Benchmark for orthoferrite SmFeO3

Formation energy. In the lab it is -1367 kJ/mol, or -2.834 eV/atom (formation enthalpy, compiled experimental thermochemistry) and -1355 kJ/mol, or -2.809 eV/atom (formation enthalpy, 298.15 K, solid-state electrochemical cells and DSC). Calculations give -2.678 eV/atom with DFT (LDA), -2.837 eV/atom with LAK, -2.747 eV/atom with PBE0, -2.88 eV/atom with r2SCANh, -2.452 eV/atom with DFT-PBEsol, -2.378 eV/atom with DFT-PBE, -2.788 eV/atom with DFT-r2SCAN, -2.225 eV/atom with RPBE, -3.025 eV/atom with r2SCAN0, -2.726 eV/atom with DFT-HSE06, -2.8 eV/atom with HSE06+D3, -2.602 eV/atom with vdW-DF3-opt2, -2.535 eV/atom with vdW-DF-cx and -2.821 eV/atom with r2SCAN+D3.

Néel temperature. Measurements give 675 K (for Fe, roughly, of the Fe moments, from the magnetic susceptibility, on a single crystal) and 674 K (orthorhombic perovskite, canted, weak ferromagnetism). Calculations give 626 K with r2SCAN linear response, Monte Carlo.

Highest zone-center phonon (calculated without LO-TO splitting). Measurements give 640.5 cm⁻¹ (powder, 80 K, Raman). Calculations give 655 cm⁻¹ with r2SCAN+U.

Bulk modulus. Measurements give 183 GPa (orthorhombic perovskite, powder, synchrotron XRD in diamond anvil cell). Calculations give 190 GPa with r2SCAN+U and 190 GPa with DFT-r2SCAN.

Density. Measurements give 7.26 g/cm³ (orthorhombic). Calculations give 7.32 g/cm³ with r2SCAN+rVV10, 7.26 g/cm³ with DFT-r2SCAN, 7.22 g/cm³ with r2SCAN+U and 7.27 g/cm³ with DFT-HSE06.

Volume. Measurements give 11.63 Å³/atom (diffraction) and 11.64 Å³/atom (296 K, diffraction). Calculations give 11.31 Å³/atom with HSEsol, 12.12 Å³/atom with revPBE, 10.38 Å³/atom with DFT (LDA), 11.86 Å³/atom with DFT-PBE, 11.74 Å³/atom with optB88-vdW, 11.57 Å³/atom with vdW-DF3-opt2, 11.61 Å³/atom with DFT-HSE06, 11.69 Å³/atom with r2SCAN+U, 11.52 Å³/atom with r2SCAN+D3, 12.28 Å³/atom with BLYP, 11.96 Å³/atom with B3LYP, 11.61 Å³/atom with PBE0, 11.61 Å³/atom with DFT-r2SCAN and 11.38 Å³/atom with DFT-PBEsol.